Crystal & Space group & Method & Remark & Calculated E$_{g}$ [eV] & experiment \\
\hline
monoclinic CdZn$_{2}$Te$_{3}$ & Cc, no. 9 & G0W0 with spin-orbit coupling & - & 1.90 & - \\
orthorhombic Ni$_{3}$Sb & - & revTPSS & - & 0.00 & - \\
orthorhombic BiSeCl & Pnma, no. 62 & DFT-HSE06 & - & 2.53 & - \\
tetragonal LiCuIn$_{2}$Se$_{4}$ & I-4, no. 82 & DFT-HSE06 & - & 1.56 & LiCuIn2Se4 (alloy, I-42d): band gap = 1.5 eV \\
monoclinic La$_{2}$O$_{2}$(SO$_{4}$) & C2/c, no. 15 & HSE06 with spin-orbit coupling & - & 6.81 & band gap = 5.3 eV (monoclinic) \\
monoclinic As$_{2}$Se$_{2}$S & C2/m, no. 12 & DFT-HSE06 & - & 1.11 & As2Se2S (amorphous): optical gap = 1.94 eV \\
SnBr2 & Pnma & optB86b-vdW & - & 2.37 & band gap = 3.4 eV (powder, 300 K, diffuse reflectance) \\
monoclinic Er$_{3}$ScS$_{6}$ & P2$_{1}$/m, no. 11 & DFT-HSE06 & 4f levels left out & 1.78 & - \\
orthorhombic Al$_{4}$CO$_{4}$ & Cmc2$_{1}$, no. 36 & DFT-HSE06 & - & 5.18 & - \\
orthorhombic KZrSnF$_{7}$ & Pmna, no. 53 & PBE0 & - & 6.19 & - \\
monoclinic Y$_{2}$PdGe & P2$_{1}$/m, no. 11 & DFT-r2SCAN & - & 0.00 & - \\
Lu2Si2O7 & P43212 & DFT-HSE06 & - & 7.03 & Lu2Si2O7 (C2/m): optical gap = 7.15 eV (10 K, exciton peak in synchrotron VUV luminescence excitation) \\
trigonal PbSi$_{3}$O$_{8}$ & P3$_{2}$21, no. 154 & DD-RSH-CAM with spin-orbit coupling & - & 6.26 & - \\
HgZnSeS & R3m & G0W0 with spin-orbit coupling & - & 1.21 & - \\
NaBiSe2 & R-3m & DFT-HSE06 & - & 1.70 & - \\
spinel NiCo$_{2}$S$_{4}$ & - & DFT-r2SCAN & - & 0.00 & band gap = 0 eV (spinel, metallic, no gap) \\
Ag2CuAsO4 & P1 & DFT-HSE06 & - & 1.13 & - \\
orthorhombic MgIn$_{2}$O$_{4}$ & Imma, no. 74 & DFT-HSE06 & - & 3.01 & - \\
tetragonal WSi$_{2}$ & - & DFT-r2SCAN & - & 0.00 & WSi2 (hexagonal, P6222): band gap = 0.4 eV (film, from temperature dependence of resistivity, resistivity versus temperature) \\
monoclinic Pb$_{2}$TmSbO$_{6}$ & C2/c, no. 15 & r2SCANh & 4f levels left out & 3.98 & - \\
sulvanite Cu$_{3}$NbSe$_{4}$ & P-43m, no. 215 & DD-r2SCANH with spin-orbit coupling & - & 2.31 & band gap = 2.17 eV (powder, diffuse reflectance edge) \\
monoclinic SnSiTe$_{3}$ & C2/m, no. 12 & DFT-HSE06 & - & 0.55 & - \\
hexagonal AlSe & P6$_{3}$/mmc, no. 194 & rev-vdW-DF2 & - & 1.23 & - \\
ErNi5B2 & #71 & DFT-r2SCAN & 4f levels left out & 0.00 & - \\